r2SCAN+rVV10 gives Ba<sub>2</sub>CuAsO in No. 11 a volume of 24.2 Å³ per atom.
r²SCAN gives Zr6BCl14 in Cmce a mean Bader basin volume (Zr) of 13.2 Å³, a mean Bader basin volume (B) of 16.8 Å³ and a mean Bader basin volume (Cl) of 29.3 Å³.
r²SCAN predicts that Ca<sub>3</sub>AgGe<sub>3</sub> in No. 63 has a unscreened plasma energy of free electrons of 2.53 eV, a least unscreened plasma energy over polarisations of 0.68 eV, a lowest plasmon of 13.27 eV, an interband onset of 0.38 eV, a sunlight absorbed by an opaque piece of 52 % and a daylight through a 10 nm film of 27 %.
r2SCAN shifted to the HSE06 gap predicts that Ga5O7(OH) in P63mc has a refractive index at 589 nm (across c) of 1.90 and a refractive index at 589 nm (along c) of 1.87.
r²SCAN predicts that Y<sub>2</sub>Au<sub>3</sub>ZnAl<sub>4</sub> in No. 115 has a resistivity times mean free path along worst axis of 17.6 ×10⁻¹⁶ Ω m².
r2SCAN+U predicts that Pu2BrF4 in R-3m has a site moments (Pu) of 4.85 μB.
r²SCAN gives Zr<sub>2</sub>Pd<sub>2</sub>Cu<sub>2</sub>GaAl in No. 115 a bulk modulus of 151 GPa.
r2SCAN+SOC gives Ta<sub>2</sub>FeIr<sub>9</sub> in No. 123 a magnetic anisotropy constant of -5.27 MJ/m³ and a magnetic anisotropy energy of -5.7 meV per magnetic atom.
r²SCAN predicts that Ni<sub>2</sub>IrInB in No. 123 has a volume of 12.6 Å³ per atom.
r²SCAN gives Ca<sub>2</sub>MgP<sub>2</sub> in No. 36 a shear modulus of 35.2 GPa, a Young's modulus of 86.4 GPa, a Poisson ratio of 0.23, a density of 2.35 g/cm³, a hydrostatic bulk modulus of 51.8 GPa and a universal anisotropy index of 0.37.
r²SCAN gives Ba<sub>2</sub>OsO<sub>5</sub>(OH) in No. 8 a hole mass (along b) of 4.1 m_e and a hole mass (at 4° from the normal to the ab plane) of 5.8 m_e.
r²SCAN gives Hg in Cmmm a plasma frequency of 7.37 eV, a rms Fermi velocity of 14.1 ×10⁵ m/s, a resistivity times mean free path of 13.0 ×10⁻¹⁶ Ω m², a lowest plasma frequency of 6.96 eV, a highest plasma frequency of 8.08 eV and a resistivity times mean free path along best axis of 10.8 ×10⁻¹⁶ Ω m².
r2SCAN+SOC gives C<sub>9</sub>H<sub>13</sub>Cl<sub>2</sub>N<sub>3</sub>O in No. 2 a valence spin splitting of 0.00 meV, a valence spin splitting coefficient α of 0.00 eV Å, a conduction spin splitting of 0.00 meV and a conduction spin splitting coefficient α of 0.00 eV Å.
HSE06 gives Sr<sub>5</sub>Ru<sub>2</sub>N<sub>6</sub> in No. 15 a computed band gap of 0.35 eV.
r²SCAN predicts that Ti<sub>6</sub>GaC in No. 148 has a mean Bader charge (Ti) of 0.67 e, a mean Bader charge (Ga) of -1.60 e and a mean Bader charge (C) of -2.39 e.
r2SCAN+rVV10 gives CaInBi<sub>2</sub> in No. 123 a band centre from the Fermi level (filled shells, Bi 6p) of -2.72 eV.
r²SCAN gives LaNiBi in No. 216 a volume of 25.1 Å³ per atom.
r²SCAN predicts that Ce(PO<sub>4</sub>)Cl in No. 12 has a distance to the next valence band of 0.13 eV.
r²SCAN predicts that CsRbF3 in Cm has an electron density of states mass of 6.5 m_e, an effective density of conduction states at 300 K of 4.2e+20 per cm³, a hole mass of 31 m_e, a hole density of states mass of 35 m_e, an effective density of valence states at 300 K of 5.2e+21 per cm³ and a distance to the next valence band of its spin of 0.00 eV.
r2SCAN+U predicts that AgCuNiF<sub>6</sub> in No. 2 has a magnetisation of 0.21 T.
HSE06 gives Ga2Te2Se in Cc a computed band gap of 1.12 eV. In the lab, Ga2Te2Se (defect zincblende with ordered vacancy planes, F-43m) shows a band gap of 1.22 eV (optical transmission and reflectance).
r²SCAN predicts that YRu in P63/mmc has a states at the Fermi level of 0.39 per eV per atom.
r2SCAN+SOC gives CsTlBe2F8 in C2/m a r2SCAN gap with the coupling of 3.93 eV.
r²SCAN gives Pr<sub>3</sub>SiN<sub>3</sub>Se<sub>2</sub> in No. 148 (remark: 4f levels left out) a computed band gap of 2.38 eV.
r²SCAN predicts that MnIr<sub>3</sub>Zn<sub>2</sub> in No. 65 has a formation energy of -0.29 eV per atom.
r2SCAN+rVV10 gives Ca<sub>2</sub>PI in No. 166 a bulk over shear modulus of 1.52, a longitudinal sound speed of 4.61 km/s, a transverse sound speed of 2.73 km/s, a mean sound speed of 3.02 km/s, a Debye temperature of 292 K and a minimum lattice thermal conductivity of 0.59 W/(m K).
r²SCAN gives CaIrAl in Pbcm an absorption of a small sphere in water (400 to 700 nm) of 18 μm²/μm³ and an absorption of a small sphere in water (700 to 1350 nm) of 5.5 μm²/μm³.
r2SCAN+rVV10 predicts that C<sub>5</sub>H<sub>16</sub>CdCl<sub>2</sub>O<sub>9</sub>P<sub>2</sub> in No. 2 has a bulk modulus of 15 GPa.
r2SCAN+U gives K<sub>2</sub>TlFeF<sub>6</sub> in No. 14 a field gradient Vzz (K) of -1.40 ×10²¹ V/m², a field gradient's asymmetry (K) of 0.95, a quadrupole coupling size (K) of 2.04 MHz, a highest NQR line (K) of 1.16 MHz, a field gradient Vzz (Tl) of -5.50 ×10²¹ V/m² and a field gradient's asymmetry (Tl) of 0.64.
r²SCAN predicts that BaLa2YRu in P4/mmm has a quadrupole coupling size (La) of 14.4 MHz, a highest NQR line (La) of 2.86 MHz, a field gradient Vzz (Y) of -14.3 ×10²¹ V/m², a field gradient's asymmetry (Y) of 0.00, a field gradient Vzz (Ru) of -5.97 ×10²¹ V/m² and a field gradient's asymmetry (Ru) of 0.00.
HSE06 gives Ag<sub>3</sub>AuSeS in No. 199 a computed band gap of 1.01 eV.
r²SCAN predicts that Na7O2BrCl2 in I4/mmm has a computed band gap of 2.64 eV.